{"compound": "barium sulphite", "space_group": "Pm", "method": "HSE06 hybrid DFT", "calculated smallest direct gap [eV]": 6.13, "calculated SOC-corrected band gap [eV]": 6.00}
{"compound": "Al1 Ba2 S5 Y1", "space_group": "Cmc21", "method": "r2SCAN+rVV10", "calculated smallest direct gap [eV]": 2.57}
{"compound": "FrTaN2", "space_group": "I-42d", "method": "HSE06 hybrid DFT", "calculated smallest direct gap [eV]": 3.13, "calculated SOC-corrected band gap [eV]": 3.06, "calculated smallest same-k valence-to-conduction gap with SOC [eV]": 3.06}
{"compound": "K3 Np1 S8 Tm3", "space_group": "R-3m", "method": "HSE06 hybrid DFT", "remark": "4f levels left out", "calculated smallest direct gap [eV]": 3.13}
{"compound": "S6 Sb3 Sc1", "space_group": "P21/m", "method": "HSE06 hybrid DFT", "calculated smallest direct gap [eV]": 1.41, "calculated SOC-corrected band gap [eV]": 1.38, "calculated smallest same-k valence-to-conduction gap with SOC [eV]": 1.38}
{"compound": "Br6 Mg1 Rb1 Sc1", "space_group": "P-31c", "method": "HSE06 hybrid DFT", "calculated smallest direct gap [eV]": 4.75, "calculated SOC-corrected band gap [eV]": 4.57, "calculated smallest same-k valence-to-conduction gap with SOC [eV]": 4.57}
{"compound": "Li1 Mg1 Rb1 Se2", "space_group": "C2/m", "method": "HSE06 hybrid DFT", "calculated smallest direct gap [eV]": 3.55, "calculated SOC-corrected band gap [eV]": 3.46}
{"compound": "chalcopyrite silver gallium disulfide", "experimental value": "band gap 2.7 eV (77 K, photoluminescence excitation), band gap 2.73 eV", "method": "HSE06 hybrid DFT", "calculated smallest direct gap [eV]": 2.25, "calculated SOC-corrected band gap [eV]": 2.24}
{"compound": "C18H48Si4Sn", "space_group": "R3", "method": "r2SCAN+rVV10", "calculated smallest direct gap [eV]": 4.83, "calculated SOC-corrected band gap [eV]": 4.74}
{"compound": "Al1 K1 Te2", "space_group": "I4/mcm", "method": "GW (G0W0 from r2SCAN)", "calculated smallest direct gap [eV]": 3.14, "quasiparticle weight at the valence band maximum": 0.79, "quasiparticle weight at the conduction band minimum": 0.79, "calculated SOC-corrected band gap [eV]": 2.93, "calculated smallest same-k valence-to-conduction gap with SOC [eV]": 3.13}
{"compound": "Cr1 Mn2 O6 Ta1", "space_group": "R3", "method": "r2SCAN+U", "calculated smallest direct gap [eV]": 2.77, "calculated SOC-corrected band gap [eV]": 2.70}
{"compound": "Cs1 Nb3 O10 Ra2", "space_group": "P4/mmm", "method": "HSE06 hybrid DFT", "calculated smallest direct gap [eV]": 3.21, "calculated SOC-corrected band gap [eV]": 2.73, "calculated smallest same-k valence-to-conduction gap with SOC [eV]": 2.99}
{"compound": "Cl6 Li2 Te1", "space_group": "P-31m", "method": "HSE06 hybrid DFT", "calculated smallest direct gap [eV]": 3.43, "calculated SOC-corrected band gap [eV]": 3.11, "calculated smallest same-k valence-to-conduction gap with SOC [eV]": 3.11}
{"compound": "indium monoantimonide", "experimental value": "band gap 0.17 eV (zincblende, 300 K)", "method": "GW (G0W0 from HSE06)", "calculated smallest direct gap [eV]": 0.36, "quasiparticle weight at the valence band maximum": 0.76, "quasiparticle weight at the conduction band minimum": 0.77}
{"compound": "CsRbV2O6", "space_group": "C2/c", "method": "r2SCAN meta-GGA", "calculated smallest direct gap [eV]": 3.37}
{"compound": "K1 Mg4 O12 P3", "space_group": "Pnnm", "method": "HSE06 hybrid DFT", "calculated smallest direct gap [eV]": 7.00, "calculated SOC-corrected band gap [eV]": 7.00}